{"compound": "TiSnSe4", "space_group": "P2/m", "system": "sheet, 1 layer", "method": "rVV10", "mean nearest-neighbour (NN) spacing [Å]": 2.636, "thickness t measured between outermost atomic centres [Å]": 3.205, "cell parameter a [Å]": 3.682, "lattice constant b [Å]": 6.689}
{"compound": "Mg₂CdZn₃S₆", "space_group": "P3m1, #156", "system": "neutral S-site vacancy (site 6 of 6), cell size N_atoms = 36", "method": "PBE+D3(BJ)", "calculated largest E_g near the Fermi energy [eV]": 1.647, "calculated gap between the highest occupied and lowest unoccupied levels [eV]": 1.647}
{"compound": "HfSeTe", "system": "2D form", "method": "DFT (PBEsol)", "remark": "doubtful", "electronic density of states near the Fermi level (within about 0.4 eV) [states/eV per atom]": 0.193}
{"compound": "PbHgSe2", "space_group": "R3m", "system": "sheet, 3 layers", "method": "r²SCAN+D3(BJ)", "cleaving energy [J/m²]": 0.31}
{"compound": "B2 YCu", "method": "DFT (PBE)", "cell parameter a [Å]": 3.482, "crystal density [g cm⁻³]": 5.995, "mean nearest-neighbour (NN) spacing [Å]": 3.016, "mean interatomic distance between yttrium and its 8 nearest neighbouring atoms [Å]": 3.016, "experiment": "a = 3.476 Å (CsCl type, 298 K)"}
{"compound": "4H-GaSe", "system": "2D form, 2L", "method": "PBE+D3(BJ)", "cleaving energy [J/m²]": 0.30}
{"compound": "Mn₂V₂O₇", "space_group": "C2/m, #12", "method": "LDA+U", "largest on-site spin moment [Bohr magnetons]": 4.399, "experiment": "Mn2V2O7 (alpha, triclinic, P-1): ordered moment 5.19 μB (single crystal, for Mn, 4 K, single-crystal neutron diffraction refinement)"}
{"compound": "KInBr2", "space_group": "P-3m1", "system": "neutral In-on-K antisite, 36-atom cell", "method": "DFT (PBEsol)", "calculated largest E_g near the Fermi energy [eV]": 2.509, "calculated gap between the highest occupied and lowest unoccupied levels [eV]": 2.509}
{"compound": "VNbC₂", "space_group": "R-3m, #166", "system": "(10-10) surface, 3.5 Å thick film", "method": "BLYP", "work function φ [eV]": 3.47}
{"compound": "PdNi₅", "system": "(100)-oriented film, approx. thickness: 8 Å, orientation: {110} (parent cubic basis)", "method": "DFT (r2SCAN)", "work function φ [eV]": 4.25}
{"compound": "ordered Mg₀.₅Zn₀.₅O", "system": "(010)-oriented film, film thickness ca. 11 Å, Miller–Bravais indices {10-10} in the hexagonal parent, Cu substitution at the outermost Mg positions", "method": "PW91", "electronic density of states near the Fermi level (within about 0.2 eV) [states/eV per atom]": 0.314, "spin polarisation of the electronic states near the Fermi level [%]": -24.81, "largest on-site spin moment [Bohr magnetons]": 0.379}
{"compound": "Al₂Ga₂CO₄", "space_group": "Cc, #9", "method": "DFT (PBEsol)", "E_f [eV/atom]": -1.88}
{"compound": "α-CdSO₄", "system": "(100) surface, 9.9 Å thick film", "method": "hybrid DFT (HSE06)", "conduction band minimum below the vacuum level [eV]": 4.29}
{"compound": "BN", "space_group": "Fmm2, #42", "system": "2D form, thickness 1 layer", "method": "r²SCAN+rVV10", "calculated electronic band gap [eV]": 5.19, "experiment": "BN (hexagonal, P63/mmc): band gap 5.9 eV (monolayer, 298 K, approximate value)"}
{"compound": "ordered In₀.₂₅Ga₀.₇₅As₀.₇₅Sb₀.₂₅", "space_group": "Cm, #8", "method": "DFT (PBEsol)", "V/N [Å3/atom]": 25.5}
{"compound": "Ir", "system": "neutral Ir self-interstitial, cell size N_atoms = 27", "method": "DFT (PBE)", "electronic density of states near the Fermi level (within about 0.4 eV) [states/eV per atom]": 0.953}